Simulation summary

[GGA-PBEsol] KLaHf₂O₆ (#123), at 6 GPa: dilatation ΔV/V = -3.085 %
[GGA-PBEsol] Ga₃InN₄ (#156): unit-cell edge length a = 3.264 Å, lattice parameter c = 10.71 Å, ρ_calc = 6.384 g/cm3, nearest-neighbor distance averaged over all atoms = 1.963 Å
[GGA-PBEsol] CoNi4Si10 (R-3m), at 3 GPa: unit-cell edge length a = 3.771 Å, lattice parameter c = 46.17 Å, ρ_calc = 5.034 g/cm3, nearest-neighbor distance averaged over all atoms = 2.290 Å, shortest Si–X distance (X in the first shell) = 2.251 Å, longest Si–neighbour distance in the first coordination sphere = 2.660 Å
[PET-OMat-S (machine-learned potential)] CoPd (P-6m2), +2.4% uniaxial strain along [11-20]: E_strain = 4.206 meV atom⁻¹, uniaxial stress (+ tensile, − compressive) = 3.922 GPa
[GFN1-xTB (tight binding)] In₂GaAlN₄ (#82), -1.5% biaxial strain in the (001) plane: E_strain = 2.446 meV atom⁻¹, direction-averaged in-plane stress σip (positive for tension) = -1.796 GPa
[PBE+D3] lithia (Li₂O) (#224): calculated direct band gap = 3.353 eV
[r2SCAN meta-GGA] HfV₃O₈ (#71): cell volume per atom = 10.4 Å³/atom
[GGA-PBEsol] vacancy-ordered double perovskite Rb2HfCl6 (Fm-3m) (remark: doubtful: it includes the strain energy of another functional's geometry): enthalpy of formation = -2.05 eV atom⁻¹
[PET-OMat-S (machine-learned potential)] Tl3ClBr2 (P-6m2): enthalpy of formation = -1.04 eV atom⁻¹
[DFT-LDA] GaInN₂ (#156): cell volume per atom = 13.2 Å³/atom
[HSE06@PBE] In₃GaSe₃S, atomically thin sheet, +1.2% biaxial strain in its plane: calculated band gap Eg = 1.97 eV
[GGA-PBEsol] NbVO5 (Cm): shortest Nb–X distance (X in the first shell) = 1.784 Å, longest Nb–neighbour distance in the first coordination sphere = 2.197 Å
[WC] InAlN2 (R-3m), on the lattice of ScAlN2: calculated band gap Eg = 2.38 eV; vs measured: Al0.5In0.5N (alloy, wurtzite, P63mc): optical gap = 2.56 eV (film, sputtered on sapphire, degenerate n-type 10^20-10^21 cm-3, Burstein-Moss shifted)
[PET-OMat-S (machine-learned potential)] InGaSb₂ (#156): cell volume per atom = 33.4 Å³/atom
[PBE+D3(BJ)] In₅PAs₄ (#82), -2% uniaxial strain along [100]: E_strain = 1.740 meV atom⁻¹, uniaxial stress (+ tensile, − compressive) = -0.995 GPa
[PET-OMAD-S (machine-learned potential)] bismuth selenide iodide (BiSeI) (#62): cell volume per atom = 32.0 Å³/atom; vs measured: volume = 32.34 Å³/atom (293 K, diffraction)
[GGA-PBEsol] CuFe (#187), -1% biaxial strain in the (10-10) plane: calculated band gap Eg = 0.00 eV
[revPBE] YTaFe4 (P-6m2), spins ferromagnetic: density of states N(E) averaged over approximately EF ± 0.4 eV = 0.953 states/eV per atom, spin polarization near the Fermi level = -9.89 %, maximum atom-resolved spin moment = 1.971 μB
[MACE-MPA-0 (machine-learned potential)] HfSnGe₂O₈ (#8): bulk modulus B = 153 GPa
[r2SCAN meta-GGA] alpha-zirconium (#194), at 8 GPa: density of states N(E) averaged over approximately EF ± 0.2 eV = 0.822 states/eV per atom, mean carrier speed at the Fermi energy = 3.895 10⁵ m/s
[GGA-PBEsol] half-Heusler niobium iron antimonide, +2.25% shear strain between [001] and [110]: E_strain = 1.974 meV atom⁻¹, shear stress = 1.643 GPa
[DFT-LDA] 2H-tungsten telluride: cell volume per atom = 23.9 Å³/atom
[PET-MAD-S 1.6 (machine-learned potential)] WSSe, atomically thin sheet, -0.8% biaxial strain in its plane: lowest ω_opt(Γ) (< 0 if imaginary) = 187.8 cm⁻¹
[RPBE] monoclinic InGaO₃ (#12): calculated direct band gap = 1.650 eV; vs measured: band gap = 3.3 eV (β-Ga2O3 type, approximate)
[r2SCAN meta-GGA] LuTiSi₂O₇ (#15): cell volume per atom = 11.8 Å³/atom
[r2SCAN meta-GGA] niobium metal (Nb) (#229): cell volume per atom = 18.0 Å³/atom; vs measured: volume = 18.56 Å³/atom (diffraction)
[GGA-PBE] Sn₂Si₄C₅Ge (#6), -0.5% uniaxial strain along [100]: density of states N(E) averaged over approximately EF ± 0.4 eV = 0.085 states/eV per atom, E_strain = 0.292 meV atom⁻¹, uniaxial stress (+ tensile, − compressive) = -1.311 GPa
[GGA-PBE] GeSb₂SeTe₃ (#160) (remark: doubtful): density of states N(E) averaged over approximately EF ± 0.2 eV = 0.250 states/eV per atom
[PET-MAD-S 1.6 (machine-learned potential)] ZrSnS₄ (#115): elastic stiffness constant C11 = 73.60 GPa, elastic stiffness constant C12 = 133.0 GPa, elastic stiffness constant C13 = 42.08 GPa, elastic stiffness constant C33 = 73.30 GPa, elastic stiffness constant C44 = -27.63 GPa
[rVV10] alpha-molybdenum(III) chloride, -3.6% biaxial strain in the (001) plane: calculated band gap Eg = 1.22 eV
[GGA-PBEsol] molybdenum monocarbide (MoC) (#194), on the lattice of MoN: density of states N(E) averaged over approximately EF ± 0.2 eV = 0.355 states/eV per atom, mean carrier speed at the Fermi energy = 4.067 10⁵ m/s
[revPBE] barium magnesium niobium oxide (Ba₃MgNb₂O₉) (#164): calculated band gap Eg = 2.78 eV